Within DFT (PBEsol), Ca6SiGeO2 in Fm-3m is found to have a cell volume per atom of 20.4 A^3/atom.
the cesium rhodium fluoride CsRhF6 in R-3 was studied in HISS, where its magnetic moment per atom equals 0.25 Bohr magnetons per atom.
Within rSCAN, tetracobalt nitride in Pm-3m (uniaxial strain ε = +1% along [111]) is found to have a magnetic moment per atom of 1.34 Bohr magnetons per atom.
lithium thioantimonate in P-43m was studied in HSE06 hybrid DFT, where its calculated minimum direct band gap equals 2.466 eV.
Within DFT (PBEsol), K2ThSnSeS3 in Pm is found to have a cell volume per atom of 28.1 A^3/atom.
TaPt5 intermetallic in C2/m ((001) in-plane biaxial strain of +3%) was studied in r2SCAN meta-GGA, where its calculated Eg equals 0.00 eV.
Within r2SCAN+D3(BJ), Ag4TeSe in P4mm is found to have a formation energy of -0.04 eV/atom.
Within DFT-LDA, PtPdAl2 intermetallic in Fm-3m (remark: without LO-TO splitting) is found to have an ω_max(Γ) of 309 cm^-1.
Within DFT-LDA, wurtzite cadmium selenide ((10-10) in-plane biaxial strain of +1%) is found to have a cell volume per atom of 27.8 A^3/atom. In experiments on unstrained CdSe (P63mc), the volume is 28.05 Å³/atom (diffraction).
Within TASK, SnCd4S2Te3 in R3m is found to have a hole effective mass mh* harmonically averaged over directions of 0.400 mₑ.
Within r2SCAN meta-GGA, SnSi3 in Pmma (-1% uniaxial strain along [001]) is found to have a longest Si–neighbour distance in the first coordination sphere of 2.549 Å and an average strain perpendicular to the loading direction of 0.299 %.
Hf2Mn3Ga in R-3m (+1% biaxial strain in the (0001) plane, other dimensions held) was studied in PET-OMat-S (machine-learned potential), where its E(ε) − E(0) equals 3.227 meV/atom and its ⟨σ∥⟩ (tension positive) equals 3.445 GPa.
Within r2SCAN meta-GGA, Cd4Hg2Se4TeS in Cm is found to have a mean separation ⟨d⟩ between tellurium and its 4 closest neighbors of 2.794 Å and a mean separation ⟨d⟩ between sulfur and its 4 closest neighbors of 2.594 Å.
Within HSE06 hybrid DFT, the lead silicide PbSi2 in P2/m is found to have a cell volume per atom of 25.9 A^3/atom.
Mg2SnGeN4 in Pmn21 was studied in DFT-LDA, where its electron band mass equals 0.18 mₑ.
Within DFT (PBEsol), the zirconium nickel silicide ZrNiSi2 in P4/nmm is found to have a cell volume per atom of 14.8 A^3/atom.